| crystal | space group | functional | volume [Å³ per atom] | experiment |
|---|---|---|---|---|
| TiP2 (titanium diphosphide) | C2/m, #12 | r2SCAN | 15.5 | - |
| Cl3 Rb1 Tl1 | Fm-3m, #225 | r2SCAN+rVV10 | 33.3 | - |
| Be1 Ni1 Si2 V2 | P-4m2, #115 | r2SCAN+rVV10 | 11.6 | - |
| orthorhombic lanthanum tantalate | - | r2SCAN | 13.7 | volume 13.70 Å³/atom (diffraction) |